First-principles data

Formula, Space group, System, Functional, Remark, Result, lab value
SrSnS2, "P2_1/c, No. 14", -, r2SCAN, -, volume per atom 26.7 Å3/atom, -
NbOBrI, -, "sheet, biaxially strained in plane by -1.5%", PBEsol, -, calculated Eg 0.70 eV, -
Ba2TiTaO6, P4/mmm, "+2% biaxial strain in the (001) plane, other dimensions held", PBE, -, electronic density of states near the Fermi level (within about 0.2 eV) 0.260 states/eV per atom; near-EF spin polarization 16.54 %; max. atomic spin moment ms 0.259 Bohr magnetons; elastic strain energy 12.16 meV per atom; average in-plane stress (tensile positive) 7.215 GPa, -
double perovskite Ba2ZnMoO6, -, under 4 GPa, PBE, without LO-TO splitting, highest optical phonon frequency at Γ 762 1/cm, "Ba2ZnMoO6 (Fm-3m) at ambient pressure: highest zone-centre phonon 785 cm⁻¹ (powder, Raman)"
MnFe2Ni3, "C2/m, No. 12", [100] axis strained uniaxially by -2%, PBEsol, -, electronic density of states near the Fermi level (within about 0.2 eV) 1.398 states/eV per atom; near-EF spin polarization 2.02 %; max. atomic spin moment ms 2.091 Bohr magnetons; elastic strain energy 2.660 meV per atom; uniaxial stress (tension positive) -3.824 GPa, -
TaSiC2, "P3m1, No. 156", [0001] axis strained uniaxially by -2.4%, PBEsol, -, cell parameter a 3.236 angstrom; c-axis lattice parameter 10.62 angstrom; calculated density 8.033 g/cc; average nearest-neighbor distance ⟨dNN⟩ 1.943 angstrom; shortest C–X distance (X in the first shell) 1.852 angstrom; first-shell C bond distance (max.) 2.126 angstrom, -
ScIn2GaO6, "P-6m2, No. 187", -, PBE, -, electron band mass 0.23 m0, -
Mg10LiPb, "P-62m, No. 189", -, PET-OMat-S (machine-learned potential), -, min. optical phonon freq. at Γ (imag. as negative) 57.45 1/cm, -
Ge3S2Se, P-3m1, -, optB88-vdW, -, volume per atom 21.3 Å3/atom, -
PbSnO2, -, sheet, LDA, -, CBM depth below vacuum 2.48 eV, -
Mn3CoNi2P3, Amm2, -, PBE, -, net magnetization 0.85 μ_B/atom, -
Sr2HfPbO6, "P4/mmm, No. 123", -, PBE, -, formation energy per atom -2.48 eV atom⁻¹, -
niobium (Nb), "Im-3m, No. 229", -, PBE, -, volume per atom 18.4 Å3/atom, volume 17.98 Å³/atom (diffraction)
Mg2Zn, "P-62m, No. 189", -, MACE-MPA-0 (machine-learned potential), -, volume per atom 19.9 Å3/atom, -
fluorite-type PtSn2, Fm-3m, -, MACE-MPA-0 (machine-learned potential), -, isotropic shear modulus μ (Hill approximation) 23.65 GPa; Young's modulus (Voigt–Reuss–Hill average) 64.84 GPa; elastic stiffness constant C11 132.2 GPa; elastic stiffness constant C12 59.47 GPa; elastic stiffness constant C44 17.61 GPa, -
Ge2InSbTe5, Cm, +4.5% biaxial strain in the (100) plane, SevenNet-0 (machine-learned potential), -, volume per atom 35.0 Å3/atom, -
Cu2Cl3, "R-3c, No. 167", -, LDA, -, electronic density of states near the Fermi level (within about 0.2 eV) 1.075 states/eV per atom, -
CoNi2Cu3, Pmmm, -1% uniaxial strain along [010], PBE, -, net magnetization 0.45 μ_B/atom, -
Pb3Sn2Se2Te3, "I4mm, No. 107", [110] axis strained uniaxially by +3%, PET-MAD-S 1.6 (machine-learned potential), -, elastic strain energy 6.613 meV per atom; uniaxial stress (tension positive) 2.428 GPa, -
K2S2O4ClF, "Pm, No. 6", [100] axis strained uniaxially by -2%, PBEsol, -, volume per atom 20.0 Å3/atom, -
MoWSSe3, P3m1, +3% uniaxial strain along [0001], GLLB-SC, -, electron band mass 0.75 m0, -
AgAu4In, P-6m2, -, TPSS, doubtful: it includes the strain energy of another functional's geometry, formation energy per atom -0.05 eV atom⁻¹, -
tungsten disulfide (WS2), -, "sheet, uniaxially strained by +0.5% along a shortest lattice vector", r2SCAN, without LO-TO splitting, highest optical phonon frequency at Γ 435 1/cm, -
Sn2CGe, R3m, +0.75% biaxial strain in the (0001) plane, LDA, doubtful, mean Fermi speed 4.433 10⁵ m/s, -
HfNb5CN5, "P3m1, No. 156", under 8 GPa, PW91, -, electronic density of states near the Fermi level (within about 0.4 eV) 0.400 states/eV per atom, -
MnFeNi6, "P4/mmm, No. 123", -, r2SCAN, -, electronic density of states near the Fermi level (within about 0.2 eV) 0.491 states/eV per atom; near-EF spin polarization -45.08 %; max. atomic spin moment ms 3.677 Bohr magnetons, -
Pt2MnSe3, "P-3m1, No. 164", -, PBEsol, -, calculated Eg 0.00 eV, -
FePtGe2, "P2_1, No. 4", (001) in-plane biaxial strain of -1.2%, PET-OMat-S (machine-learned potential), -, elastic strain energy 1.223 meV per atom; average in-plane stress (tensile positive) -1.204 GPa, -
Sn2Hf4C3Ge3, P3m1, -, rev-vdW-DF2, -, electronic density of states near the Fermi level (within about 0.4 eV) 0.451 states/eV per atom, -
Pt4Pd2Si3, "Amm2, No. 38", -, AM05, -, calculated Eg 0.00 eV, -
Zn2SnSiO6, "R3, No. 146", (0001) in-plane biaxial strain of +0.8%, PBE+D3(BJ), -, electron band mass 0.25 m0, -
Al4ZrC4, P-3m1, "-3% uniaxial strain along [1-100], other dimensions held", PBE, -, electronic density of states near the Fermi level (within about 0.4 eV) 0.118 states/eV per atom; elastic strain energy 12.37 meV per atom; uniaxial stress (tension positive) -11.09 GPa, -